Computed values

Ba6RuOsN6O (R3)
functional: DFT-PBEsol
volume: 20.8 Å³ per atom

YSc3Al4N8 (Cm)
functional: DFT-r2SCAN
lattice constant a: 9.757 Å
lattice constant b: 4.475 Å
lattice constant c: 8.481 Å

GdHg(1 1 0) (Pm-3m), 15.7 Å thick film
functional: DFT-r2SCAN
surface energy: 0.92 J/m²

Sc2TiAs3 (I4/mmm)
functional: DFT-r2SCAN
density of states within about 0.2 eV of the Fermi level: 0.418 states/eV per atom

ordered In0.25Al0.75P0.75As0.25 (Pm)
functional: DFT-HSE06
density: 3.394 g/cm³
mean distance to the nearest neighbour: 2.395 Å
lattice constant a: 6.524 Å
lattice constant b: 3.967 Å
lattice constant c: 6.874 Å
β of the conventional cell: 90.03 °

Sc7CoCl12 (R-3), neutral antisite Co on the Cl sublattice (Co_{Cl}) (site 1 of 2), 40-site supercell
functional: DFT-r2SCAN
net spin moment of the cell: 0.000 μB
largest spin moment on one atom: 0.971 μB

ordered Sr1.5Ca0.5Zn(1 1 0) (P4/mmm), 8.2 Å thick film
functional: DFT-r2SCAN
calculated band gap: 0.00 eV

La2Rh4Ge3Si (P-4m2)
functional: HSE12s
density of states within about 0.4 eV of the Fermi level: 0.467 states/eV per atom

TiRuP (P-62m)
functional: DFT-HSE06
remark: doubtful: it includes the strain energy of another functional's geometry
energy of formation: -1.22 eV per atom

Ba2Mg6In (C2/m)
functional: DFT-PBEsol
lowest optical phonon at the zone centre (negative if imaginary): 54.08 cm⁻¹

Co3Ag(11-20) (P-6m2), 3.9 Å thick film
functional: DFT-HSE06
work function: 4.10 eV

EuRhAl4Si2 (P4/mmm), neutral antisite Rh on the Si sublattice (Rh_{Si}), 32-site supercell
functional: DFT-PBEsol
density of states within about 0.4 eV of the Fermi level: 0.774 states/eV per atom
spin polarisation near the Fermi level: 60.67 %
net spin moment of the cell: 27.31 μB
largest spin moment on one atom: 6.705 μB

Ca4Ir (Pm-3m)
functional: DFT-r2SCAN
lattice constant a: 5.594 Å

NbWAl6(0 1 0) (C2/m), 7.7 Å thick film
functional: DFT-PBEsol
work function: 4.49 eV

Cr3Si-type Mo3Si, Na substitutional on Mo (Na_{Mo}), 1-in-24 replacement
functional: DFT (LDA)
density of states within about 0.4 eV of the Fermi level: 0.498 states/eV per atom

SrCaSi (F-43m)
functional: DFT-PBEsol
volume: 32.7 Å³ per atom
experiment: SrCaSi (Pnma): volume 30.63 Å³/atom (diffraction)

NiCuC4N4, neutral vacant C site (Va_{C}) in a sheet, 20-site supercell
functional: DFT-r2SCAN
remark: doubtful
ionization potential: 6.50 eV

Al2WO6(11-20) (P-31m), 9.5 Å thick film
functional: DFT-HSE06
calculated band gap: 4.08 eV

VMo2, (010) film, about 11 Å thick ({110} on the underlying cubic axes)
functional: DFT (LDA)
work function: 4.83 eV

BaSr8MgLa2 (Imm2)
functional: DFT-PBEsol
volume: 45.5 Å³ per atom

Cu2HfS2Se(0 0 1) (C2/m), 13.3 Å thick film
functional: DFT-HSE06
electron affinity: 3.50 eV

AgCuIn2S4(1 0 0) (I-42m), 5.6 Å thick film
functional: DFT-r2SCAN
electron affinity: 4.51 eV

C49 TiSi2(1 1 0), 17.0 Å thick film
functional: DFT-r2SCAN
work function: 3.36 eV
experiment: TiSi2 (Fddd): work function 3.95 eV

Sr2As(1 0 0) (I4/mmm), 11.9 Å thick film
functional: optB88-vdW
remark: doubtful: it includes the strain energy of another functional's geometry
surface energy: 0.57 J/m²